Crystal & Space group & Case & Functional & Remark & Calculated E_gap [eV] & measured \\
\hline
Co2FeSi & P42/mmc, no. 131 & - & PBEsol & - & 0.00 & - \\
mercurous iodide & I4/mmm, no. 139 & - & evGW@r2SCAN & - & 3.31 & band gap = 2.37 eV (at 300 K, by optical absorption, on a single crystal) \\
MnCu4Cd5 & P4/mmm, no. 123 & - & PBEsol+DMFT & - & 0.00 & - \\
cubic yttrium oxide & Ia-3, no. 206 & - & TPSS & - & 4.27 & band gap = 5.6 eV (approximate value) \\
ordered AlP0.5As0.5 & P1, no. 1 & - & r²SCAN & - & 1.67 & - \\
Ag2SrSnSe4 & I-42m, no. 121 & - & HSE06 & doubtful & 0.35 & - \\
Mg4ZnSeTe4 & Cm, no. 8 & biaxial ε∥ = +0.75%, (001) plane & HSE06 & - & 2.85 & - \\
MgTaRu2 & Fm-3m, no. 225 & - & MN12-SX & - & 0.00 & - \\
Mg3ZnO4 & Pmmm & +2% biaxial strain in the (100) plane, other dimensions held & LDA & - & 2.99 & - \\
Pb2HfTiO6 & P4/mmm, no. 123 & - & HSE06 & - & 2.87 & - \\
Mg6Te5Se & C2/m, no. 12 & - & LDA & - & 0.43 & - \\
Bi3NbO7 & C2221 & +1.6% biaxial strain in the (010) plane & GW (G0W0 from r2SCAN) & - & 2.92 & - \\
ZnCd4S4Se & P1, no. 1 & under uniaxial strain of -1% in the [010] direction & HSE06 & - & 2.11 & - \\
HfTa2Ge2 & P4/mbm, no. 127 & under uniaxial strain of -2% in the [110] direction & PBEsol & - & 0.00 & - \\
CoCrS2Br2 & - & sheet, -1% uniaxial strain along a shortest lattice vector & LDA & doubtful: the gap is so narrow that the bands may be crossed or inverted & 0.04 & - \\
LaFCl2 & R3m & at 8 GPa & rev-vdW-DF2 & doubtful: two programs disagree under rev-vdW-DF2 & 3.84 & - \\
Na5CuN2 & I4/mmm, no. 139 & external pressure of 2 GPa & PBEsol & - & 0.00 & - \\
CsK2MnS4 & I-42m, no. 121 & - & TASK & - & 1.24 & - \\
Bi2Mo2O7 & Fd-3m, no. 227 & - & HSE06 & - & 0.00 & - \\
CdSnSSe & Pmm2, no. 25 & external pressure of 2 GPa & r²SCAN & - & 0.00 & - \\
Si3C2 & I-4m2, no. 119 & - & r²SCAN & - & 0.00 & - \\
Ni2AgCuAl6 & P3m1, no. 156 & - & rSCAN & - & 0.00 & - \\
NaScAsH & P63mc, no. 186 & in the NaAlAsH lattice & DD-RSH-CAM & - & 2.78 & - \\
Ag2Al3 & P-3m1, no. 164 & - & r2SCAN+D3(BJ)+SOC & - & 0.00 & - \\
beryllium diphosphide & P21/c, no. 14 & external pressure of 10 GPa & PBEsol & - & 0.71 & - \\
Li4HF3 & Pm-3m, no. 221 & - & TPSSh & - & 8.34 & - \\
PtAgCuAl & Pmmm & +0.8% biaxial strain in the (001) plane & PBEsol & - & 0.00 & - \\
1T-PtS2 & P-3m1 & +1% biaxial strain in the (10-10) plane & DSH & - & 1.23 & unstrained PtS2 (P-3m1): band gap = 0.95 eV \\
CsMnOsO6 & P-31m, no. 162 & - & MS-PBEl & - & 0.00 & - \\
NiSc & Pm-3m & - & HSE06 & - & 0.00 & - \\
ordered Sr0.5Ca0.5Se2 & P4/nbm, no. 125 & in the SrCaTe4 lattice & PBEsol & - & 0.55 & - \\
Sn5Pb3Si2 & Imm2, no. 44 & biaxial ε∥ = -1.5%, (010) plane & SCAN & - & 0.00 & - \\